Simulation summary

Task: estimate the DFT (PBE) result for WMoRe2 (space group P4/mmm).
Answer: cell volume per atom 15.5 Å³/atom

Task: estimate the r2SCAN meta-GGA result for YPt2In (space group Fm-3m, cubic).
Answer: compression modulus 133 GPa

Task: estimate the HSE06 hybrid DFT result for La2MgZrO6 (space group R-3, rhombohedral).
Answer: calculated VBM–CBM gap 6.05 eV

Task: estimate the r2SCAN meta-GGA result for NiMnO3 (space group Im-3, cubic).
Answer: mass per unit volume 5.81 g/cm^3, energy above the lowest-energy combination of other phases 299 meV/atom, atomisation energy per atom 4.73 eV/atom and Fermi-level density of states 0.13 per eV per atom

Q: What does DFT (PBE) give for PaNTe (space group P4/nmm)?
A: The formation energy per atom is -1.55 eV/atom.

Q: What does r2SCAN meta-GGA give for Pd4Au3Hg (space group Im-3m)?
A: The net spin moment is 0.00 μB/atom.

Q: What does r2SCAN meta-GGA give for CaTa2O4 (space group Pmc21, orthorhombic)?
A: The formation energy per atom is -2.88 eV/atom.

Task: estimate the r2SCAN meta-GGA result for Ba2Ca(BO3)2 (space group C2/m, monoclinic).
Answer: formation energy per atom -3.10 eV/atom

Q: What does DFT (PBE) give for Te (space group R-3m, rhombohedral)?
A: The formation energy per atom is 0.04 eV/atom.
Experiment gives Te (amorphous) a formation enthalpy of 2.7 kcal/mol (298 K, relative to crystalline Te).

Task: estimate the r2SCAN meta-GGA result for GeAs2 (space group P-3m1, trigonal).
Answer: net spin moment 0.00 μB/atom

Q: What does r2SCAN meta-GGA give for GdCuSi (space group P63/mmc)?
A: The net spin moment is 2.40 μB/atom.
As measured, GdCuSi (AlB2 type, P6/mmm) has a saturation moment per atom of 2.3 μB.

Task: estimate the DFT (PBE) result for EuNiIn2 (space group Cmcm, orthorhombic).
Answer: cell volume per atom 22.6 Å³/atom
In experiments on it, the volume is 22.41 Å³/atom (diffraction).

Q: What does HSE06 hybrid DFT give for NiRhF7 (space group Imma, orthorhombic)?
A: The HSE06 band gap is 0.57 eV.

Task: estimate the r2SCAN+U result for Sr9FeO10 (space group Cm, monoclinic).
Answer: cell volume per atom 17.0 Å³/atom

Task: estimate the HSE06 hybrid DFT result for KAuO2 (space group C2/c, monoclinic).
Answer: calculated VBM–CBM gap 3.40 eV

Q: What does r2SCAN meta-GGA give for LiBa4AsSe3 (space group P63/mmc, hexagonal)?
A: The energy change ΔE on giving off solid Se is 4.77 eV/atom and the mass fraction released as Se in the first step is 27.3 %.